Computed values

Calculations on Pd2Ge (space group #194) with PBEsol yield a density of 10.81 g/cm³, a mean distance to the nearest neighbour of 2.570 Å, a lattice constant a of 4.261 Å, a lattice constant c of 5.578 Å and a mean distance from the Pd site to its first shell of neighbours of 2.758 Å. When Pd2Ge (Fe2P type, P-62m) is measured, the density is 10.69 g/cm³ (X-ray density).

Calculations on HgRbF3 (space group #221) (+2% biaxial strain in the (001) plane) with PBE yield a density of 5.612 g/cm³, a mean distance to the nearest neighbour of 2.512 Å, a shortest distance from F to its first shell of neighbours of 2.280 Å, a longest distance from F to its first shell of neighbours of 2.359 Å and a strain normal to the (001) plane of -1.415 %.

Calculations on Hf2ScNaO6 (space group #121) with PBE yield a density of 6.899 g/cm³, a mean distance to the nearest neighbour of 2.143 Å, a lattice constant a of 5.527 Å, a lattice constant c of 8.209 Å and a mean distance from the Hf site to its 6 nearest neighbours of 2.074 Å.

With PBEsol, we obtain for NbSiC2 (space group #186) (P3m1 order with 50% unlike pairs) a density of 4.958 g/cm³ and a mean distance to the nearest neighbour of 1.954 Å.

Calculations on Cu8Ni3Co (space group #221) with PBEsol yield a density of 7.803 g/cm³, a mean distance to the nearest neighbour of 2.341 Å, a lattice constant a of 5.408 Å and a mean distance from the Cu site to its 4 nearest neighbours of 2.342 Å.

Calculations on Ti3SiO8 (space group C2/m) with PBEsol yield a density of 4.252 g/cm³, a mean distance to the nearest neighbour of 1.855 Å, a lattice constant a of 8.951 Å, a lattice constant b of 5.792 Å, a lattice constant c of 4.515 Å and a β of the conventional cell of 90.13 °.

With PBE, we obtain for Sn2LaLiO6 (space group #225) a density of 5.936 g/cm³, a mean distance to the nearest neighbour of 2.199 Å, a lattice constant a of 8.124 Å and a mean distance from the Li site to its 12 nearest neighbours of 2.872 Å.

With PBEsol, we obtain for Al10TaW (space group #149) a density of 5.660 g/cm³, a mean distance to the nearest neighbour of 2.752 Å, a lattice constant a of 4.911 Å, a lattice constant c of 8.913 Å and a mean distance from the Ta site to its 12 nearest neighbours of 2.809 Å.

With PBEsol, we obtain for Cd3MgO4 (space group #6) a density of 5.852 g/cm³, a mean distance to the nearest neighbour of 2.083 Å, a lattice constant a of 5.619 Å, a lattice constant b of 3.500 Å, a lattice constant c of 6.141 Å and a β of the conventional cell of 90.27 °.

Calculations on NbZrN2 (space group P-6m2) with LDA yield a density of 8.115 g/cm³, a mean distance to the nearest neighbour of 2.202 Å, a lattice constant a of 3.024 Å, a lattice constant c of 5.481 Å and a mean distance from the Nb site to its 6 nearest neighbours of 2.185 Å.

Calculations on In4PAs3 (space group Pc) with PBEsol yield a density of 5.393 g/cm³, a mean distance to the nearest neighbour of 2.592 Å, a lattice constant a of 7.397 Å, a lattice constant b of 8.540 Å, a lattice constant c of 7.391 Å and a β of the conventional cell of 109.4 °.

Calculations on BaEuSn2O6 (space group P4/mmm) with PBEsol yield a density of 7.441 g/cm³, a mean distance to the nearest neighbour of 2.221 Å, a lattice constant a of 5.820 Å, a lattice constant c of 4.102 Å and a mean distance from the Sn site to its 6 nearest neighbours of 2.056 Å.

Calculations on zinc-blende aluminum antimonide (+0.8% biaxial strain in the (001) plane) with PBEsol yield a density of 4.195 g/cm³, a mean distance to the nearest neighbour of 2.674 Å, a shortest distance from Al to its first shell of neighbours of 2.674 Å, a longest distance from Al to its first shell of neighbours of 2.674 Å and a strain normal to the (001) plane of -0.805 %. When unstrained AlSb (cubic, F-43m) is measured, the density is 4.26 g/cm³ (298 K).

Calculations on GaInS3 (space group #161) with PBE yield a density of 4.484 g/cm³, a mean distance to the nearest neighbour of 2.436 Å, a lattice constant a of 6.446 Å, a lattice constant c of 17.33 Å and a mean distance from the S site to its 4 nearest neighbours of 2.588 Å.

With PBEsol, we obtain for molybdenum diphosphide (MoP2) (space group #12) a density of 6.101 g/cm³, a mean distance to the nearest neighbour of 2.383 Å, a lattice constant a of 8.451 Å, a lattice constant b of 3.126 Å, a lattice constant c of 7.452 Å and a β of the conventional cell of 119.2 °. Experiment gives it c = 7.472 Å (X-ray diffraction, on the paper's own axes).

With PBEsol, we obtain for PdLi (space group #166) a density of 6.974 g/cm³, a mean distance to the nearest neighbour of 2.612 Å, a lattice constant a of 2.737 Å, a lattice constant c of 12.48 Å and a shortest distance from Pd to another atom of 2.612 Å.

Calculations on zinc-blende mercury selenide (+3% biaxial strain in the (001) plane) with PBEsol yield a density of 7.908 g/cm³, a mean distance to the nearest neighbour of 2.675 Å, a shortest distance from Se to its first shell of neighbours of 2.675 Å, a longest distance from Se to its first shell of neighbours of 2.675 Å and a strain normal to the (001) plane of -4.648 %. When unstrained HgSe (zincblende, F-43m) is measured, the density is 8.24 g/cm³.

Calculations on Co2W2Ta (space group #139) with PBE yield a density of 15.46 g/cm³, a mean distance to the nearest neighbour of 2.586 Å, a lattice constant a of 3.143 Å, a lattice constant c of 14.49 Å and a mean distance from the Co site to its 8 nearest neighbours of 2.572 Å.

With PBEsol, we obtain for Sr2TiNbO6 (space group Fm-3m) a density of 5.518 g/cm³, a mean distance to the nearest neighbour of 2.135 Å, a lattice constant a of 7.916 Å and a mean distance from the Nb site to its 6 nearest neighbours of 1.992 Å.

Calculations on MnTiCa2O6 (space group #225) with PBEsol (remark: not the ground state) yield a density of 4.308 g/cm³, a mean distance to the nearest neighbour of 2.025 Å, a lattice constant a of 7.548 Å and a mean distance from the Ca site to its 12 nearest neighbours of 2.669 Å.

Calculations on lithium nickel oxide (LiNiO2) (space group #227) with PBE yield a density of 4.729 g/cm³, a mean distance to the nearest neighbour of 2.012 Å and a lattice constant a of 8.186 Å. Measurements on LiNiO2 (layered, R-3m) find a density of 4.8 g/cm³ (theoretical (crystallographic) density).

Calculations on Sn3GeTe8 (space group P2/m) with rev-vdW-DF2 yield a density of 6.603 g/cm³, a mean distance to the nearest neighbour of 3.015 Å, a lattice constant a of 7.449 Å, a lattice constant b of 4.328 Å, a lattice constant c of 11.31 Å and a β of the conventional cell of 90.34 °.

Calculations on GeFeH2 (space group Cmmm) with PBE yield a density of 6.312 g/cm³, a mean distance to the nearest neighbour of 1.904 Å, a lattice constant a of 6.195 Å, a lattice constant b of 7.290 Å, a lattice constant c of 3.041 Å and a mean distance from the Ge site to its 7 nearest neighbours of 2.170 Å.

Calculations on HfSi2O6 (space group #5) with PBE yield a density of 3.766 g/cm³, a mean distance to the nearest neighbour of 1.666 Å, a lattice constant a of 9.901 Å, a lattice constant b of 5.012 Å, a lattice constant c of 5.879 Å and a β of the conventional cell of 91.81 °.

Calculations on bismuth sulfide (Bi2S3) (space group #166) with PBE+D3(BJ) yield a density of 6.730 g/cm³, a mean distance to the nearest neighbour of 2.777 Å, a lattice constant a of 4.010 Å, a lattice constant c of 27.32 Å and a mean distance from the S site to its first shell of neighbours of 2.847 Å. Experimentally, Bi2S3 (bismuthinite, Pnma) has a density of 6.81 g/cm³ (mineral, from specific gravity).

With PBEsol, we obtain for NaCl-type strontium oxide (-1% uniaxial strain along [001]) a density of 5.116 g/cm³, a mean distance to the nearest neighbour of 2.541 Å, a shortest distance from O to its first shell of neighbours of 2.541 Å, a longest distance from O to its first shell of neighbours of 2.572 Å and a mean transverse strain of 0.210 %. Experiment gives unstrained SrO (cubic, Fm-3m) a density of 5.1 g/cm³ (298 K).

Calculations on ZnHgMgTe3 (space group #156) (P3m1 order with 50% unlike pairs) with PBEsol yield a density of 5.850 g/cm³, a mean distance to the nearest neighbour of 2.709 Å, a lattice constant a of 8.948 Å and a lattice constant c of 11.02 Å.

Calculations on GaV3Nb3Ge (space group #146) with PBEsol yield a density of 7.964 g/cm³, a mean distance to the nearest neighbour of 2.500 Å, a lattice constant a of 6.968 Å, a lattice constant c of 8.538 Å and a mean distance from the Nb site to its 14 nearest neighbours of 2.867 Å.

With PBEsol, we obtain for ZrHf2Dy (space group #25) a density of 10.97 g/cm³, a mean distance to the nearest neighbour of 3.137 Å, a lattice constant a of 3.202 Å, a lattice constant b of 5.120 Å, a lattice constant c of 5.635 Å and a mean distance from the Dy site to its 12 nearest neighbours of 3.211 Å.

With r²SCAN, we obtain for Nb2TaAsO10 (space group #6) a density of 5.368 g/cm³, a mean distance to the nearest neighbour of 1.828 Å, a lattice constant a of 3.910 Å, a lattice constant b of 3.767 Å, a lattice constant c of 12.64 Å and a β of the conventional cell of 90.03 °.

With PBEsol, we obtain for AuCoTe4 (space group #14) a density of 9.209 g/cm³, a mean distance to the nearest neighbour of 2.569 Å, a lattice constant a of 6.636 Å, a lattice constant b of 6.451 Å, a lattice constant c of 6.460 Å and a β of the conventional cell of 91.93 °.

Calculations on In2GaAlSe6 (space group R3) with PBE yield a density of 5.495 g/cm³, a mean distance to the nearest neighbour of 2.620 Å, a lattice constant a of 6.784 Å and a lattice constant c of 18.20 Å.